Simulation summary

PBE predicts that ordered InP0.5As0.5 (space group Pmn21, #31) has an E_form of -0.25 eV per atom.

PBEsol gives Ge7C (space group Cm) a N(E) within ~0.2 eV of EF of 0.144 states/eV per atom.

AM05 gives Pt4GeSi (space group C2/m) a calculated energy gap of 0.00 eV.

PBE predicts that ordered Ta0.5Nb0.5Se4 (space group P422, #89) (+2.4% equibiaxial strain in (001)) has an out-of-plane strain ε⊥ for the (001) orientation of -0.460 %.

MACE-MPA-0 (machine-learned potential) gives PrAu2Cd (space group Fm-3m) (remark: not the ground state) an average volume per atom of 23.3 A^3/atom.

SCAN predicts that Ba2ZrTiO6 (space group P4mm, #99) has a calculated energy gap of 2.81 eV. As measured, Ba2ZrTiO6 (alloy, Pm-3m) has a band gap of 3.3 eV (diffuse reflectance).

PET-MAD-S 1.6 (machine-learned potential) gives InGaAl2Se6 (space group R3) (+1% uniaxial strain along [11-20]) a strain energy Es of 0.585 meV/atom and an axial stress under uniaxial loading (tensile positive) of 0.866 GPa.

PBEsol gives TaPtSi2 (space group P4/mmm, #123) an average volume per atom of 14.4 A^3/atom.